Computed values

compound  space group  system  measured  functional  result
TiPt  R-3m  -  TiPt (Pm-3m): volume 16.26 Å³/atom (diffraction)  MEAM (force field)  mean atomic volume 15.9 Å3/atom
Hg2Zn5S7  I-4m2, No. 119  -2% biaxial strain in the (001) plane  -  r²SCAN  electron effective mass m* 0.19 m_e
NbIrGe  P-42m, No. 111  -  NbIrGe (Pnma): volume 15.52 Å³/atom (diffraction)  r2SCAN+D3(BJ)  mean atomic volume 18.1 Å3/atom
Co4PtNi  Pmm2, No. 25  -  -  PBEsol  unit cell dimension a 2.555 Å; lattice constant b 3.484 Å; lattice parameter c 7.625 Å; theoretical density 11.97 g cm⁻³; mean nearest-neighbour distance 2.420 Å
BaOsGeO6  P312  -  -  SCAN0  calculated minimum direct band gap 2.681 eV
SnPSe  Pnna, No. 52  -3% biaxial strain in the (001) plane  -  rev-vdW-DF2  mean atomic volume 26.7 Å3/atom
SrLi2Pd  Cmcm, No. 63  -  -  r²SCAN  unit cell dimension a 4.255 Å; lattice constant b 10.97 Å; lattice parameter c 8.085 Å; theoretical density 3.659 g cm⁻³; mean nearest-neighbour distance 2.787 Å
Lu4CO3  Cmmm, No. 65  -4.5% biaxial strain in the (001) plane  -  r2SCAN-L  average DOS within approximately ±0.2 eV of the Fermi level 0.240 states/eV per atom